Calculated properties

r2SCAN+rVV10 gives La₄Te₇ (lanthanum telluride) [P4̄2m] a volume of 33.6 Å³/atom.
r2SCAN meta-GGA predicts that ordered Ge₀.₅Si₀.₅O₂ [I4̄] has a volume of 15.2 Å³/atom.
r2SCAN+D4 gives the La-Zr-Pt compound LaZrPt [P4/nmm] a volume of 25.8 Å³/atom.
r2SCAN meta-GGA gives NaZn₂GaTe₄ (sodium zinc gallium telluride) [I4̄] a volume of 31.2 Å³/atom.
In experiments on LiBaSb (P63/mmc), the volume is 31.22 Å³/atom (293 K, diffraction). HSE06 hybrid DFT gives LiBaSb (lithium barium antimonide) [P6₃/mmc] a volume of 31.8 Å³/atom.
r2SCAN+U predicts that CaCu₂O₄ (calcium copper oxide) [I4₁/amd] has a volume of 13.0 Å³/atom.
r2SCANh gives ordered Sn₀.₂₅Ge₀.₇₅O₂ [Immm] a volume of 9.9 Å³/atom.
r2SCAN meta-GGA gives YScV₂O₈ (yttrium scandium vanadium oxide) [I4̄m2] a volume of 12.5 Å³/atom.
In experiments on VO2 (C2/m), the volume is 11.42 Å³/atom (diffraction). r2SCANh predicts that VO₂(B) has a volume of 11.3 Å³/atom.
r2SCANh predicts that SrW₂O₆ (strontium tungsten oxide) [C2/m] has a volume of 13.9 Å³/atom.
Experiment gives Lu6Ge4O17 (P2/c) a volume of 13.47 Å³/atom (diffraction). HSE06 hybrid DFT predicts that Lu6Ge4O17 [P2/c] has a volume of 13.7 Å³/atom.
r2SCAN+rVV10 gives LiZn2InTe4 [I-42m] a volume of 30.1 Å³/atom.